Simulation summary

| Compound | Space group | measured | Method | net spin moment [μB per atom] |
|---|---|---|---|---|
| Mn1 O4 Rb1 Sr1 | P212121 | - | r²SCAN+U | 0.29 |
| As3 Cu2 Mg3 O12 | C2/c | - | r²SCAN+U | 0.00 |
| MnFeAl2 | Cmmm | MnFeAl2 (alloy, Pm-3m): saturation moment per atom = 0.44 μB (2 K, SQUID) | DFT (r2SCAN) | 0.00 |
| Al3 B4 Cd1 O12 | R32 | - | DFT (r2SCAN) | 0.05 |
| Ga1 O1 Sr3 | Pm-3m | - | r²SCAN+rVV10 | 0.00 |
| Cr1 Mo2 Te6 | C2/m | - | r²SCAN+rVV10 | 0.00 |
| C5H18N2O21Se6V3 | P1 | - | r²SCAN+U+rVV10 | 0.05 |
| Fe8 Nb3 Sc1 | R3m | - | DFT (r2SCAN) | 1.35 |